DFT results

Experiment gives SiS2 (bulk chain structure of edge-sharing tetrahedra, Ibam) a highest zone-centre phonon of 630 cm⁻¹ (Raman). Within DFT-PBEsol, SiS2 [Pnnm] (remark: without LO-TO splitting) is found to have a maximum zone-center phonon frequency (no LO-TO splitting) of 510 cm^-1.

Within DFT-r2SCAN, O4 Ra3 Sr3 Te2 [#2] (remark: without LO-TO splitting) is found to have a maximum zone-center phonon frequency (no LO-TO splitting) of 430 cm^-1.

Within DFT-PBEsol, Ru2 Sc3 Si1 [#123] (remark: without LO-TO splitting) is found to have a maximum zone-center phonon frequency (no LO-TO splitting) of 335 cm^-1.

Within GFN1-xTB (tight binding), C1 Sn11 [#156] (remark: without LO-TO splitting) is found to have a maximum zone-center phonon frequency (no LO-TO splitting) of 594 cm^-1.